Formula & Symmetry & expt. & Method & Remark & Result \\
\hline
PbCd$_3$SeTe$_3$ & Pmm2, No. 25 & - & PET-OMat-S (machine-learned potential) & without LO-TO splitting & highest Γ-point phonon frequency 148 cm-1 \\
Ca4Ti3O10 & I4/mmm & Ca4Ti3O10 (Pbca): formation enthalpy = -5671.7 kJ/mol (298 K) & AM05 & doubtful: it includes the strain energy of another functional's geometry & E$_f$ -3.22 eV per atom \\
CS$_{14}$ & R$\bar{3}$m, No. 166 & volume = 25.30 Å³/atom (diffraction) & PBEsol+D3 & - & volume per atom 23.6 Å³ per atom \\
Zr$_3$S$_3$Se$_2$Te & P3m1, No. 156 & - & HSE06+D3(BJ) & - & calculated bandgap energy 0.00 eV \\